Calculated properties

Crystal  Symmetry  Functional  Result  experiment
WO3  Cc  DFT-HSE06  mean atomic volume 17 Å3/atom  WO3 (P21/c): volume 13.24 Å³/atom (diffraction)
L12 AlZr3  -  DFT-r2SCAN  phonon-limited resistivity at room temperature along the most conductive direction (r2SCAN) 36.51 μΩ-cm  -